DFT results

Calculations on GaInBN$_{3}$ in Amm2 with HSE06 hybrid DFT yield a calculated bandgap energy of 1.54 eV.
Experiment gives unstrained ZnO (P63mc) a band gap of 3.2 eV (bulk). With HSE06@PBE, we obtain for body-centered tetragonal zinc monoxide ([001] axis strained uniaxially by +1%) a calculated bandgap energy of 2.50 eV.
When unstrained KSrCO3F (P-6m2) is measured, the optical gap is 6.36 eV (single crystal, UV transmission cut-off wavelength). Calculations on KSrCO$_{3}$F in P$\bar{6}$m2 (ε = +1.5% along [0001], all other strain components zero) with DFT (PBE) yield a calculated bandgap energy of 4.13 eV.
In experiments on BaTiO3 (P4mm), the band gap is 3.2 eV (undoped). Calculations on BaTiO3 in Amm2 (at 6 GPa) with HSE06 hybrid DFT yield a calculated bandgap energy of 3.54 eV.
With HSE06+D3(BJ)-ATM, we obtain for NaMgGaO3 in C2/c a calculated bandgap energy of 3.98 eV.
Calculations on BaPbZr$_{2}$O$_{6}$ in Pmm2 with PBE0@PBE yield a calculated bandgap energy of 5.64 eV.
Calculations on trigonal Ga4TeSeS2 in P3m1, no. 156 with DFT-LDA yield a calculated bandgap energy of 0.39 eV.
With HSE06 hybrid DFT, we obtain for AlPb2TaO6 in Pmm2 (on the lattice of ScPb2TaO6) a calculated bandgap energy of 3.75 eV.